{"formula": "MnSO4", "sg": "C2/c", "xc": "PBEsol+DMFT", "remark": "not the ground state", "largest lasting moment of a d shell in the paramagnet [μB]": 4.865, "largest instantaneous moment of a d shell [μB]": 4.878}
{"formula": "Ba2MgCdAs4", "sg": "I-4m2", "xc": "LAK", "calculated band gap [eV]": 0.00}
{"formula": "La2SnBr2", "sg": "R-3m", "xc": "rVV10", "formation energy [eV per atom]": -1.59}
{"formula": "Mn2Fe5Ni", "sg": "P4mm", "xc": "rev-vdW-DF2", "net magnetic moment [μB per atom]": 1.82}
{"formula": "CoNi5", "sg": "P4/mmm", "case": "+1.5% biaxial strain in (001), no Poisson relaxation", "xc": "r2SCAN-L", "calculated band gap [eV]": 0.00}
{"formula": "eta-AuSn4", "sg": "Ccce", "case": "+1.2% [100] uniaxial strain", "xc": "LDA", "calculated band gap [eV]": 0.00}
{"formula": "RbKC2O2", "sg": "Cmcm", "case": "+3% [010] uniaxial strain, lateral dimensions fixed", "xc": "r²SCAN", "remark": "doubtful", "hole mass (harmonic mean over directions) [m_e]": 2.740}
{"formula": "Sc2Rh4ZnGe", "sg": "R-3m", "xc": "PBEsol", "bulk modulus [GPa]": 184}
{"formula": "In4GaB2P7", "sg": "Imm2", "case": "biaxial ε_∥ = +3%, (010) plane", "xc": "r²SCAN", "median energy of the optical transitions [eV]": 4.256, "energy relative to the unstrained cell [meV/atom]": 16.66, "mean in-plane stress, positive in tension [GPa]": 4.300}
{"formula": "ZnScAlSeTe3", "sg": "P1", "xc": "PBEsol", "calculated smallest direct gap [eV]": 1.156}
{"formula": "Li6AsP", "sg": "P-6m2", "xc": "PBEsol", "volume [Å³ per atom]": 15.0}
{"formula": "Lu2Mo2C3", "sg": "C2/m", "case": "biaxial ε_∥ = +1.5%, (001) plane", "xc": "PBEsol+SOC", "calculated band gap [eV]": 0.00}
{"formula": "HfRuGa2", "sg": "Cmcm", "xc": "optB88-vdW", "calculated band gap [eV]": 0.00}
{"formula": "Ir4CoAl5", "sg": "P4/mmm", "case": "biaxial ε_∥ = +2.4%, (001) plane", "xc": "PBEsol", "density of states within about 0.2 eV of the Fermi level [states/eV per atom]": 0.254, "spin polarisation near the Fermi level [%]": 5.29, "largest spin moment on one atom [μB]": 0.493, "mean in-plane stress, positive in tension [GPa]": 9.368}
{"formula": "Ni6CuGe", "sg": "P-6m2", "case": "+2% [1-100] uniaxial strain", "xc": "N12", "calculated band gap [eV]": 0.00}
{"formula": "GaSc2N3", "sg": "Imm2", "xc": "r²SCAN", "density [g/cm³]": 4.137, "mean distance to the nearest neighbour [Å]": 2.019, "lattice constant a [Å]": 3.361, "lattice constant b [Å]": 10.13, "lattice constant c [Å]": 4.756, "mean distance from the Sc site to its 4 nearest neighbours [Å]": 2.098}
{"formula": "C4Br2F6Te", "sg": "C2/c", "xc": "HSE06+D3(BJ)", "remark": "doubtful", "mean electron effective mass [electron masses]": 3.54}
{"formula": "Cs2PbZn2S4", "sg": "C2/m", "case": "+1.6% biaxial strain in (001), no Poisson relaxation", "xc": "revPBE0", "calculated smallest direct gap [eV]": 3.344, "median energy of the optical transitions [eV]": 7.003}
{"formula": "Ag3Pd3InSb", "sg": "Imm2", "case": "+2.4% biaxial strain in the (010) plane", "xc": "r2SCAN+SOC", "density of states within about 0.2 eV of the Fermi level [states/eV per atom]": 0.363}
{"formula": "C6H9N3S2", "sg": "P2_1", "case": "biaxial ε_∥ = +2.4%, (001) plane", "xc": "r2SCAN+D3(BJ)", "lattice constant a [Å]": 6.257, "lattice constant b [Å]": 7.634, "lattice constant c [Å]": 10.15, "density [g/cm³]": 1.284, "mean distance to the nearest neighbour [Å]": 1.177, "shortest distance from S to its first shell of neighbours [Å]": 1.676}
{"formula": "LuAuSi", "sg": "P-6m2", "case": "+2.25% [0001] uniaxial strain", "xc": "HSE06", "calculated band gap [eV]": 0.00}
{"formula": "WTa5Al2", "sg": "P-4m2", "xc": "EAM (force field)", "remark": "without LO-TO splitting", "highest zone-center phonon frequency [cm⁻¹]": 259}
{"formula": "CuTi4Al5", "sg": "P4/mmm", "case": "strained +0.75% in shear between [001] and [110]", "xc": "PBEsol", "density of states within about 0.2 eV of the Fermi level [states/eV per atom]": 0.741, "energy relative to the unstrained cell [meV/atom]": 0.316, "shear stress [GPa]": 0.887}
{"formula": "SrLaFeSnO6", "sg": "Pc", "xc": "PBEsol", "remark": "not the ground state; doubtful", "hole mass (harmonic mean over directions) [m_e]": 1.238}
{"formula": "NaFeO6I", "sg": "P312", "case": "at 5 GPa", "xc": "LDA+U", "remark": "doubtful", "volume [Å³ per atom]": 11.4}
{"formula": "MgZnGa4O8", "sg": "Amm2", "experiment": "Zn0.5Mg0.5Ga2O4 (alloy, spinel, Fd-3m): refractive index = 2.013 (single crystal, at 300 nm, ellipsometry)", "xc": "r²SCAN", "onset of strong absorption (10 per μm) [eV]": 4.635, "reflectance at 589 nm [%]": 11.30, "refractive index at 589 nm": 2.013, "extinction coefficient at 589 nm": 0.000, "refractive index at 193 nm": 2.280, "extinction coefficient at 193 nm": 0.377}
{"formula": "PuCoC2", "sg": "Amm2", "case": "biaxial ε_∥ = +2.25%, (001) plane", "xc": "LDA", "density of states within about 0.2 eV of the Fermi level [states/eV per atom]": 1.899, "mean Fermi velocity [10⁵ m/s]": 0.805, "spin polarisation near the Fermi level [%]": 84.87, "largest spin moment on one atom [μB]": 4.707}
{"formula": "Cu2Ga2S3Te", "sg": "C2", "xc": "r²SCAN", "lowest optical phonon at the zone centre (negative if imaginary) [cm⁻¹]": 73.68}
{"formula": "TeSbCl", "sg": "P3m1", "xc": "DD-PBE0", "calculated band gap [eV]": 1.48}
{"formula": "TaSe2", "sg": "P-6m2", "experiment": "TaSe2 (P63/mmc): volume = 21.75 Å³/atom (diffraction)", "xc": "rev-vdW-DF2", "volume [Å³ per atom]": 21.9}
{"formula": "Ag2GeS3", "sg": "Cc", "case": "biaxial ε_∥ = +3%, (001) plane", "xc": "LDA", "mean electron effective mass [electron masses]": 0.09}
{"formula": "CoNi3Si4", "sg": "Pmc2_1", "case": "biaxial ε_∥ = -3%, (001) plane", "xc": "r²SCAN", "longest distance from Ni to its first shell of neighbours [Å]": 2.736, "strain normal to the (001) plane [%]": 2.896}